As measured, MgAl2O4 (Fd-3m) has a longitudinal speed of sound of 9.94 km/s (spinel), a transverse speed of sound of 5.49 km/s (spinel, 298 K, zero-pressure intercept of fit to high-pressure data, sideband fluorescence) and a Debye temperature of 863 K (spinel, single crystal, 298 K, from elastic constants, Hill average from single-crystal elastic constants, ultrasonic pulse). When MgAl2O4 spinel in Fd-3m, No. 227 is calculated with r2SCAN+D4, the longitudinal elastic wave velocity is 9.81 km/s, the transverse acoustic velocity is 5.46 km/s and the Debye temperature is 846 K.
Measurements on RuO2 (P42/mnm) find a cohesive energy of 5.02 eV per atom (heats of formation). When RuO2 in P42/mnm is calculated with r²SCAN, the energy required to separate the solid into free neutral atoms is 5.19 eV/atom.
We ran r2SCAN+D3, Reuss's bound, as under hydrostatic pressure on CeNiC2 in Amm2 and found that its incompressibility is 140 GPa.
As measured, Cu (Fm-3m) has a C44 of 75.4 GPa (cubic, single crystal, 298 K) and a C66 of 75.2 GPa (single crystal). We ran r2SCAN+D3 on Cu and found that its C33 is 217 GPa, its C44 is 101 GPa and its C66 is 101 GPa.
Measurements on Gd3Ga5O12 (Ia-3d) find a volume of 11.87 Å³/atom (diffraction). We ran DFT-LDA on Gd3Ga5O12 in Ia-3d and found that its volume is 11 Å³ per atom.
In experiments on Fe2(SeO3)3 (P63/m), the volume is 14.04 Å³/atom (293 K, diffraction). When Fe2(SeO3)3 in P63/m, No. 176 is calculated with r²SCAN, the volume is 14 Å³ per atom.
When B1 YS is calculated with r²SCAN, the formation energy per atom is -2.3 eV/atom.
Measurements on Sr2CdGe2OS6 (P-421m) find a band gap of 3.62 eV (optical). We ran G0W0@r2SCAN on Sr2CdGe2OS6 in P-421m (on the r2SCAN structure) and found that its theoretical smallest valence-to-conduction band separation at the same k-point is 4.43 eV.